Calculated properties

Formula, Space group, Case, Theory, Result, experimental value
karrooite (MgTi2O5), Cmcm, -, r²SCAN+rVV10, cell volume per atom 11.3 Å³/atom, volume 11.37 Å³/atom (diffraction)
RbHf6(CN2)2F21, C2/m, -, r²SCANh, net spin moment 0.00 μ_B/atom, -
L21 Ni2ZrAl, -, -, isotropic Eliashberg theory in r²SCAN, isotropic Eliashberg T_c 6.3 K, -
RuPtAl2, P21, -, r2SCAN meta-GGA, crystal density 10.27 g/cm3; decomposition energy ΔE_d (compound minus competing phases) 189 meV per atom; cohesive energy (E_coh) 5.61 eV per atom; density of states at the Fermi energy 0.23 per eV per atom, -
La4Ti3O12, R-3, -, DFT (PBEsol), ΔH_f -3.43 eV per atom, -
Be3PdTe4, P-4m2, -, r²SCAN+rVV10, shear modulus G 21 GPa; modulus of elasticity 57 GPa, -
LaIrB, Cmce, -, r2SCAN meta-GGA, cell volume per atom 19.1 Å³/atom, -
Zr4O5N2, I4cm, -, HSE06 hybrid DFT, calculated direct gap E_g^dir 3.74 eV, -
WMoO6, P21/c, -, "r²SCAN+U with the gap of HSE06, with independent particles", extinction coefficient k of the film at 248 nm 1.46; 248 nm refractive index (RI) of the film 2.94, -
Cs2Rb8Cr11Te16(010), Cm, -, r2SCAN meta-GGA, surface energy 0.11 J m⁻², -
NaAl4W3Re4O27, Pc, -, r2SCAN meta-GGA, 633 nm reflectivity 22 %; ΔR between polarizations at 633 nm 23 points; imaginary part of the interband dielectric function averaged over 800–2500 nm 9.5; ⟨σ_abs⟩/V over the 400–700 nm band for a small sphere in H₂O 3.7 μm² per μm³, -
HgAl2SiSb4, I-42m, temperature: 300, r2SCAN meta-GGA, lattice thermal conductivity along [001] at 300 K obtained by solving the BTE with r2SCAN force constants 4.60 W/mK, -
LiC, Cmcm, -, r2SCAN meta-GGA, shear modulus G 82 GPa; modulus of elasticity 194 GPa, -
MoTc2Ga, P42/mmc, spin-orbit: if heavy, anisotropic Eliashberg theory in r²SCAN, "superconducting transition temperature from anisotropic Eliashberg theory in r2SCAN, including any correction for spin-orbit coupling 2.5 K", -
GeAs2, Pnma, -, r²SCAN+rVV10, calculated energy gap 0.14 eV, "GeAs2 (orthorhombic GeAs2 type, Pbam): band gap 1.06 eV"
ScNb2O2N3, Cmcm, -, r2SCAN meta-GGA, ΔH_f -2.09 eV per atom, -
KNaSb2O6, R-3, "wavelength: 248, thickness: 2000, diameter: 50, bias: 3, gap: HSE06, bands: semilocal", AMSET (on r²SCAN's bands), μ_n (photodiode) 50.3 cm²/(V s); photodiode hole mobility μ_h 0.7 cm²/(V s), -
In6Se7, P21/m, -, r²SCAN+rVV10, crystal density 6.16 g/cm3; decomposition energy ΔE_d (compound minus competing phases) 16 meV per atom; cohesive energy (E_coh) 3.32 eV per atom, -
AuIrS2, R-3m, temperature: 300, Boltzmann equation in the hybrid HSE06, "κ_l,avg (HSE06, T = 300 K) 54.1 W/mK; lattice thermal conductivity along the least conductive direction at 300 K (BTE, HSE06) 51.92 W/mK; HSE06 Boltzmann-transport lattice thermal conductivity anisotropy (highest/lowest direction) at 300 K 1.06; phonon ⟨Γ/ω⟩ at 300 K (HSE06, BTE) 0.30 %; proportion of lattice thermal conductivity due to interband phonon tunnelling at 300 K (Boltzmann transport, HSE06) 0.00 %", -
Cu3Cd2Zn, P63/mmc, -, r2SCAN meta-GGA, shear modulus G 49 GPa; modulus of elasticity 128 GPa, -
BaCuScTeS2, Cmcm, -, r2SCAN meta-GGA, calculated energy gap 0.46 eV, -
Mn5Fe4Ge2Se5, I4/mmm, -, r2SCAN meta-GGA, ΔH_f -0.51 eV per atom, -
Zr5CoSb3, P63/mcm, "(11-20) surface, no spin", DFT (PBEsol), WF 4.05 eV, -
MgAl3GeN5, P21, -, DFT (PBEsol), ΔH_f -1.14 eV per atom, -